Computed values

[HSE06+BSE] Mg2LaNbO6 (space group R3, no. 146) (remark: doubtful): binding energy of the lowest direct exciton = 0.995 eV, energy of the lowest bright exciton = 4.277 eV, refractive index at 589 nm with excitons = 2.157
[DFT (PBEsol)] HfPdAgGa (space group F-43m, no. 216) (remark: without LO-TO splitting): highest zone-center phonon frequency = 148 cm⁻¹
[r2SCAN+rVV10] Al3As3Si3SeS2 (space group P31m, no. 157): volume = 23.1 Å³ per atom
[PET-OMat-S (machine-learned potential)] Ta4NbMo2 (space group Cmmm, no. 65): formation energy = 0.02 eV per atom
[DFT-LDA] Nb3B4 (space group Immm, no. 71), -2.4% equibiaxial strain in (100): volume = 9.8 Å³ per atom [measured: unstrained Nb3B4 (Immm): volume = 10.97 Å³/atom (diffraction)]
[PET-MAD-S 1.6 (machine-learned potential)] Ag4SnSb (space group P4/mmm, no. 123), +1.5% (110) biaxial strain, out-of-plane dimension fixed: lowest optical phonon at the zone centre (negative if imaginary) = 36.61 cm⁻¹
[LAK] LaScAuSi2 (space group I-4m2, no. 119): calculated band gap = 0.00 eV
[optPBE-vdW] W2VC2Si (space group Amm2): density of states within about 0.2 eV of the Fermi level = 0.528 states/eV per atom